Simulation summary

DFT (LDA) gives SnCuInAg (Pm, No. 6) (uniaxial strain ∥ [001]: -2%) a density of electronic states g(E) within roughly 0.2 eV on either side of the Fermi level of 0.345 states/eV per atom.
mBJ gives ordered Mg0.5Zn0.5Se (P3m1, No. 156) an average electron effective mass of 0.23 m_e.
HSE06@PBE predicts that SnPbSTe (R3m) (at 4.5 GPa) (remark: doubtful: the gap is so narrow that the bands may be crossed or inverted) has a calculated minimum direct band gap of 0.031 eV.
DFT-PBEsol gives SnPtCuPd (F-43m, No. 216) (same cell size and shape as AgCuPtSn) a density of electronic states g(E) within roughly 0.2 eV on either side of the Fermi level of 0.440 states/eV per atom and a Fermi velocity averaged over the Fermi surface of 8.081 10⁵ m/s.
DFT (LDA) predicts that NaMgP (P63mc) (+0.75% biaxial strain in the (0001) plane) (remark: without LO-TO splitting) has a highest phonon wavenumber at q = 0 (without LO–TO splitting) of 363 1/cm.
CHGNet 0.3.0 (machine-learned potential) predicts that NiCoO2 (P2/m, No. 10) ((010) plane strained biaxially by -3%) (remark: doubtful) has an E_strain of 9.034 meV atom⁻¹ and a mean in-plane stress σ∥ (positive = tensile) of -5.378 GPa.
DFT (r2SCAN) gives Ru2MoHfN2 (P4mm, No. 99) a density of electronic states g(E) within roughly 0.2 eV on either side of the Fermi level of 0.727 states/eV per atom.
HSE06@PBE gives wurtzite H4NF ((0001) plane strained biaxially by -0.5%) a calculated minimum direct band gap of 8.516 eV.
MS2 predicts that In3Ge (Fm-3m) (remark: doubtful: it includes the strain energy of another functional's geometry) has a ΔEf of 0.11 eV per atom.
DFT (r2SCAN) gives a two-dimensional crystal of SnSTe (remark: doubtful) a work function φ of 5.75 eV.
GFN1-xTB (tight binding) predicts that ordered Ga0.25Al0.75As (Amm2, No. 38) (uniaxial strain ∥ [100]: +1.5%) has a V/N of 22.4 Å^3/atom.
DFT-PBE predicts that Ti5TaAl2C4 (P3m1) has a density of electronic states g(E) within roughly 0.4 eV on either side of the Fermi level of 0.331 states/eV per atom.
In experiments on Fe0.5Ni0.5 (alloy, Fm-3m), the saturation moment per atom is 1.65 μB (magnetisation). DFT-PBE gives FeNi (P-6m2, No. 187) a total magnetic moment per atom of 1.54 μB per atom.
PET-OMat-S (machine-learned potential) gives Co2PtNiGe8 (C2/m) a ΔEf of -0.19 eV per atom.
DFT-PBEsol predicts that LaYV2O6 (P-3m1) (spins ferromagnetic) has a lattice constant a of 3.515 Å, a cell length c of 12.11 Å, a density of 5.454 g/cm³ and a ⟨dNN⟩ of 2.031 Å.
DFT-PBE gives Nb5ZrN6 (Cmmm, No. 65) (at a pressure of 3 GPa) a density of electronic states g(E) within roughly 0.4 eV on either side of the Fermi level of 0.456 states/eV per atom.
optB86b-vdW gives CoRuNb2 (P4/mmm, No. 123) (remark: not the ground state) a V/N of 15.1 Å^3/atom.
DFT-PBEsol gives Sb2S2Te (I4/mmm) (at 2 GPa) (remark: doubtful) a density of electronic states g(E) within roughly 0.2 eV on either side of the Fermi level of 0.126 states/eV per atom.
Experiment gives unstrained SrTiO3 (cubic perovskite, Pm-3m) a smallest direct gap of 3.75 eV. GW (G0W0 from PBE) predicts that cubic SrTiO3 (Pm-3m) (-1.5% uniaxial strain along [001]) has a calculated minimum direct band gap of 3.661 eV.
DFT (r2SCAN) predicts that RuNiCu3 (I4mm) (-1.6% biaxial strain in the (110) plane) has an out-of-plane strain ε⊥ for the (110) orientation of 2.025 %.
DFT-PBEsol predicts that Al2In2P3As (Pm, No. 6) has a calculated band-gap energy of 0.94 eV.
r²SCAN+SOC predicts that Ba3Au2 (R-3) (+1% biaxial strain in the (0001) plane) has a density of electronic states g(E) within roughly 0.4 eV on either side of the Fermi level of 0.826 states/eV per atom.
DFT-PBEsol gives Al5GaP2Sb4 (Cm, No. 8) a ΔEf of -0.19 eV per atom.
DFT-PBE gives Cs2LiScCl6 (R-3m) (+3.6% biaxial strain in the (10-10) plane) a calculated band-gap energy of 3.90 eV.
revPBE predicts that HfPbSr2O6 (P4/mmm, No. 123) (remark: doubtful: it includes the strain energy of another functional's geometry) has a ΔEf of -2.32 eV per atom.
PET-OMat-S (machine-learned potential) gives ordered Sn0.4Si0.6 (Imm2, No. 44) a V/N of 26.1 Å^3/atom.
PBE+U gives Mg2NiNb2O8 (C2/c) a highest spin moment of any atom of 1.800 μB.
Experimentally, LiF (Fm-3m) has a band gap of 13.7 eV (single crystal, direct). DFT (LDA) gives wurtzite LiF (P63mc) a calculated minimum direct band gap of 7.876 eV.
PBE+D3(BJ) predicts that GeSSe (P3m1, No. 156) has a bulk modulus of 39 GPa.
DFT (LDA) gives Al2BN3 (P63mc, No. 186) an orientationally averaged effective hole mass (harmonic average) of 0.792 m_e.
MACE-MPA-0 (machine-learned potential) gives V3Ta3B8 (Cm, No. 8) ((001) plane strained biaxially by -3.6%) a V/N of 9.2 Å^3/atom.
HSE06@PBE predicts that ZrGeSiO6 (P2, No. 3) has a calculated band-gap energy of 6.25 eV.